Computed values

Q: What does BEEF-vdW give for Li3Pb (space group Fm-3m) (at 3 GPa) (remark: doubtful: the result may have an error that comes from the set-up or the analysis; without LO-TO splitting)?
A: The top zone-centre optical mode is 425 cm-1.

Q: What does PET-MAD-S 1.6 (machine-learned potential) give for HgCs2IBr3 (space group Immm) (remark: without LO-TO splitting)?
A: The top zone-centre optical mode is 129 cm-1.

Measurements on unstrained TaS2 (2H, P63/mmc) find a highest zone-centre phonon of 404 cm⁻¹ (single crystal, 300 K, Raman spectroscopy).
Q: What does rVV10 give for 2H-TaS2 (space group P63/mmc) (-1.5% uniaxial strain along [11-20]) (remark: without LO-TO splitting)?
A: The top zone-centre optical mode is 385 cm-1.

Task: estimate the r2SCAN meta-GGA result for PdPtHf4 (space group P4/mmm) (-1.2% uniaxial strain along [001]) (remark: without LO-TO splitting).
Answer: top zone-centre optical mode 178 cm-1

Task: estimate the rev-vdW-DF2 result for SnGeO2 (space group P4/nmm) (+2% uniaxial strain along [100], other dimensions held) (remark: without LO-TO splitting).
Answer: top zone-centre optical mode 503 cm-1

Task: estimate the r2SCAN meta-GGA result for TlPdMg4 (space group I422) (remark: without LO-TO splitting).
Answer: top zone-centre optical mode 258 cm-1

Q: What does MACE-MPA-0 (machine-learned potential) give for NiPdP (space group P-62m) (on the lattice of PdNiAs) (remark: without LO-TO splitting)?
A: The top zone-centre optical mode is 281 cm-1.

Task: estimate the HSE06 hybrid DFT result for SnAlAuS4 (space group I-4) (on the lattice of AgAlSnS4) (remark: without LO-TO splitting).
Answer: top zone-centre optical mode 444 cm-1